Simulation summary

Compound & Space group & Case & Theory & Mean atomic volume [A^3/atom] & lab value \\
\hline
antifluorite Na$_{2}$Se & Fm$\bar{3}$m, no. 225 & +1% (110) biaxial strain & PET-OMat-S (machine-learned potential) & 27.2 & unstrained Na2Se (Fm-3m): volume = 26.31 Å³/atom (diffraction) \\
CaZn$_{2}$Sb$_{2}$ & P$\bar{3}$m1, no. 164 & -2% (0001) biaxial strain & PBEsol & 24.1 & unstrained CaZn2Sb2 (P-3m1): volume = 25.50 Å³/atom (diffraction) \\
zinc-blende InP & F$\bar{4}$3m, no. 216 & at 2 gigapascals & PBEsol+D3(BJ) & 24.5 & InP (F-43m) at ambient pressure: volume = 25.03 Å³/atom (diffraction) \\
face-centered cubic Re & - & - & LDA & 14.5 & Re (P63/mmc): volume = 14.71 Å³/atom (diffraction) \\
hexagonal OsB$_{2}$ & - & - & PET-OMAD-S (machine-learned potential) & 8.9 & OsB2 (Pmmn): volume = 9.14 Å³/atom (diffraction) \\
B2AsN & P-4m2 & - & PET-OMAD-S (machine-learned potential) & 9.5 & - \\
PtCu$_{3}$ & Pm$\bar{3}$m, no. 221 & -1.2% strain applied along the [001] axis & MEAM (force field) & 12.7 & - \\
ZrC$_{2}$ & P6/mmm, no. 191 & - & PBEsol & 9.4 & - \\
rock-salt NaF & Fm$\bar{3}$m, no. 225 & at 3 gigapascals & PET-OMAD-S+D3(BJ) (machine-learned potential) & 11.4 & NaF (Fm-3m) at ambient pressure: volume = 12.49 Å³/atom (341 K, diffraction) \\
In2PAs & R-3m & - & PBEsol & 21.4 & - \\
zinc-blende CdTe & F$\bar{4}$3m, no. 216 & +1% (001) biaxial strain & PET-MAD-S 1.6 (machine-learned potential) & 35.4 & unstrained CdTe (F-43m): volume = 34.01 Å³/atom (diffraction) \\
rock-salt KBr & - & at 6 gigapascals & PET-OMAD-S (machine-learned potential) & 28.1 & KBr (Fm-3m) at ambient pressure: volume = 35.94 Å³/atom (diffraction) \\